First-principles data

r²SCAN run on La2EuO3I3 [Pmmn] (remark: the magnetic order is undecided) finished: magnetic moment per atom = 0.67 μB per atom
r2SCAN+rVV10 run on Mn4P2Se [R3m] finished: volume = 19.9 Å³/atom
r²SCAN run on PtRh2O4 [P2/c] finished: formation enthalpy = -0.61 eV atom⁻¹
r²SCAN run on ScNiGa [Pnma] finished: ρ_calc = 6.18 g/cm³, E_compound − E_competing phases = -33 meV atom⁻¹, E_coh = 4.52 eV atom⁻¹, density of states at the Fermi energy = 0.58 per eV per atom
r²SCAN run on Li3Mn7Cu3P7 [Cm] finished: maximum local magnetic moment = 3.74 μB, magnetization = 0.00 T, magnitude of the spin polarisation P at the Fermi energy = 0.0 %
LAK run on Li6AlP3 [I-4m2] finished: calculated smallest direct band-gap energy Eg,dir = 2.04 eV
r²SCAN run on LuMoO4(OH) [P212121] finished: volume = 14.6 Å³/atom
GGA-PBE run on CuNb2S4 [Pmc21] finished: ρ_calc = 4.83 g/cm³, E_compound − E_competing phases = -30 meV atom⁻¹, E_coh = 5.24 eV atom⁻¹, density of states at the Fermi energy = 0.37 per eV per atom
r²SCAN run on SrGe2N2 [P-3m1] finished: formation enthalpy = -0.12 eV atom⁻¹
r2SCAN+U fit to orders, Monte Carlo run on CoF3 [C2/c], transition: Néel finished: Néel temperature TN from a fit to the energies of magnetic orderings = 370 K [measured: CoF3 (R-3c): Néel temperature 460 K]
GW (G₀W₀@r2SCAN) run on Sc2S3 [Fddd], start: r²SCAN finished: calculated band-gap energy = 2.50 eV [measured: band gap 2.8 eV]
r²SCAN run on Ti2SnN [P63/mmc] finished: formation enthalpy = -1.16 eV atom⁻¹